How well do first-principles methods describe Ca2CdP2 (Cmc21)?

Band gap
- calculated, optB86b-vdW: 1.27 eV
- calculated, HSE06+D3: 1.88 eV
- calculated, HSE06 hybrid DFT: 2.01 eV
- calculated, r2SCAN+rVV10: 1.57 eV
- calculated, GW (G₀W₀@r2SCAN): 2.31 eV
- calculated, an optimally tuned hybrid with spin-orbit coupling: 2.15 eV
- calculated, DD-r2SCANH with spin-orbit coupling: 2.22 eV
- calculated, TASK: 2.21 eV
- calculated, r2SCAN meta-GGA: 1.63 eV
- calculated, DFT (PBE): 1.30 eV
- experiment: 1.98 eV (optical gap, at an unstated temperature, by optical measurements)

Volume
- calculated, r2SCAN+rVV10: 23.42 Å³/atom
- calculated, optB86b-vdW: 23.18 Å³/atom
- calculated, DFT (PBE): 23.99 Å³/atom
- calculated, HSE06 hybrid DFT: 23.86 Å³/atom
- calculated, r2SCAN meta-GGA: 23.75 Å³/atom
- calculated, HSE06+D3: 22.33 Å³/atom
- experiment: 23.95 Å³/atom (296 K, diffraction)